Simulation summary

Fe2AlO5B in Pbam was studied in r2SCAN+U (remark: without scattering by spins), where its r2SCAN+U phonon thermal conductivity in the a direction at 600 K from Boltzmann transport theory equals 3.40 W/mK, its lattice contribution to the thermal conductivity along b at 600 K (Peierls–Boltzmann equation, r2SCAN with a Hubbard U correction) equals 3.52 W/mK, its c-axis lattice thermal conductivity at 600 K from the Boltzmann transport equation with r2SCAN+U equals 7.07 W/mK, its maximum directional κL at 600 K from the r2SCAN+U phonon Boltzmann transport equation equals 7.07 W/mK and its orientation-averaged κph at 600 K with all elements monoisotopic (Boltzmann transport, r2SCAN with a Hubbard U correction) equals 4.77 W/mK.

Within r2SCAN+rVV10, Mg2NF in I41/amd is found to have a mass density of 3.12 g/cm³, a decomposition energy (negative if stable) of 1 meV per atom and a cohesive energy of the solid of 4.39 eV atom⁻¹. Experimentally, it has a density of 3.07 g/cm³ (tetragonal, X-ray density, powder X-ray diffraction).

Within Boltzmann equation in r2SCAN, Sc2SiSe in I41/amd (temperature: 300) is found to have a mean fractional phonon linewidth ⟨Γ/ω⟩ at T = 300 K from r²SCAN of 0.5 %.

Sc5SiSe5 in Cm was studied in r²SCAN, where its reflectivity difference ΔR between polarisations at λ = 555 nm equals 11 points.

Within r²SCAN, Ag3CsTe3 in C2/m is found to have a mass density of 6.15 g/cm³, a decomposition energy (negative if stable) of 20 meV per atom and a cohesive energy of the solid of 2.70 eV atom⁻¹.

Within a calculation of effective masses (r2SCAN on HSE06's structure, without spin-orbit coupling), Aurivillius-phase Ta2Bi2BaO9 in I4/mmm (remark: or more) is found to have a hole effective mass in the heaviest direction of 50 mₑ.

the (001) NaLaC2O6 surface in Pmc21 was studied in r²SCAN, where its specific surface energy equals 0.60 J/m2.

BeSiP2 in I-42d was studied in HSE, where its net spin moment equals 0.00 Bohr magnetons per atom.

Within r²SCAN, AlPtCa in Pnma is found to have a plasma energy ħω_p (r2SCAN) of 4.16 eV, an electrical resistivity of a square nanowire 8 nm wide at 300 K (r2SCAN) of 23.1 micro-ohm cm, a phonon contribution to the resistivity at 77 K (Ziman formula, r2SCAN meta-GGA) of 3.81 micro-ohm cm, an electron transport lifetime τtr at 300 K (Drude model, r2SCAN) of 12.6 fs, a temperature coefficient of the phonon-limited resistivity at 300 K of 0.363 % per K and a ρ_max/ρ_min over crystal directions in r2SCAN of 2.99.

Within r2SCAN+rVV10, the (100) AgTe2 surface in Pa-3 is found to have a specific surface energy of 0.34 J/m2.

Within r²SCAN, CaAgAs in P-62m is found to have an atomic volume of 21.3 Å^3/atom. Experiment gives it a volume of 21.32 Å³/atom (diffraction).

TaCuRb2Se4 in Fddd was studied in ensemble Monte Carlo (on r2SCAN's valleys corrected by HSE06), where its longitudinal electron mobility (∥ E, Monte Carlo) equals 7 cm2/V·s, its mean electron energy ⟨E⟩ (F = 100 kV/cm) equals 0.043 eV, its electron v_avg from x = 0 to 50 nm under an applied field of 100 kV/cm equals 0.07 10⁷ cm/s and its drift velocity of electrons in an electric field of 100 kV/cm equals 0.07 10⁷ cm/s.

the (010) Ti2PbO6 surface in Pbcn was studied in r²SCAN, where its specific surface energy equals 1.08 J/m2.

Within r²SCAN, MgSeO3 in Pnma is found to have a mass density of 4.42 g/cm³, a decomposition energy (negative if stable) of 37 meV per atom and a cohesive energy of the solid of 4.31 eV atom⁻¹.

Nb3Sc11O24 in P1 was studied in r2SCAN+rVV10, where its G equals 82 GPa and its Young's modulus of elasticity equals 214 GPa.

the (100) NaCl-type HgPo surface was studied in r²SCAN, where its specific surface energy equals 0.21 J/m2.

Ir7Fe in Fm-3m (wavelength: 633, thickness: 10) was studied in r2SCAN, from the optical spectrum, where its Drude plasma frequency equals 6.69 eV.

alpha-As2Te3 was studied in r2SCAN+D4, where its calculated direct gap Eg^dir equals 0.65 eV. Experiment gives As2Te3 (C2/m) a band gap of 1.0 eV (298 K).

Within r²SCAN, the (21-30) Bi2RuZr6 surface in P-62m is found to have a specific surface energy of 1.36 J/m2.

Within r²SCAN, HgCd2O3 in R-3m is found to have a r2SCAN Boltzmann-transport lattice thermal conductivity κl along the best-conducting direction at 300 K of 6.95 W/mK.

Within HSE, Y6Ca2BaO12 in P-6 is found to have a calculated direct gap Eg^dir of 4.59 eV.

Cs2SiS3 in C2/m was studied in r²SCAN, where its G equals 7 GPa and its Young's modulus of elasticity equals 19 GPa.

Within r2SCAN, from the optical spectrum, M6C-type Fe3W3C is found to have a Drude plasma frequency of 2.60 eV.

ScAlCO in P63mc was studied in a model fitted to full electron-phonon transport (PBEsol, on bands fitted to HSE06's), where its p-type PF_max (averaged over directions, model fitted to full electron-phonon matrix elements) equals 13 μW/(cm K²).

Within r2SCAN+rVV10, La3RbTe4 in P63/mmc is found to have an atomic volume of 36.9 Å^3/atom.

Bi2Te3 in R-3m was studied in HSE06+D3, where its net spin moment equals 0.00 Bohr magnetons per atom.

the (10-17) HfSc4N4 surface in R-3m was studied in r²SCAN, where its work function equals 2.63 eV.

Within r2SCAN with the gap of HSE06, with independent particles, Sm2(CN2)3 in C2/m is found to have a k_film(193 nm) of 0.87 and a film refractive index at 193 nm of 2.43.

BiAuO2 in C2/c was studied in r²SCAN, where its bulk elastic modulus equals 18 GPa.

Within r2SCAN+U, V4MgCu3O14 in P1 is found to have a bulk elastic modulus of 74 GPa.

Mo2CaO4 in I-4m2 was studied in r2SCANh, where its calculated direct gap Eg^dir equals 2.04 eV, its mass density equals 5.88 g/cm³ and its decomposition energy (negative if stable) equals 129 meV per atom.

Within strained cells' levels (r2SCAN, without spin-orbit coupling), AgMg2InTe4 in I-42m is found to have a deformation potential constant for holes of 1.1 eV.